First-principles data

Task: estimate the PBEsol result for lanthanum oxyselenide (I4/mmm) (-0.5% biaxial strain parallel to (001)).
Answer: volume 19.8 Å³ per atom
In experiments on unstrained La2O2Se (P-3m1), the volume is 20.44 Å³/atom (diffraction).

Task: estimate the r²SCAN result for Al2N3Y (Cmc21) (lattice parameters set to InAl2N3 values).
Answer: mean distance to the nearest neighbour 1.916 Å and mean distance from the Y site to its 4 nearest neighbours 2.282 Å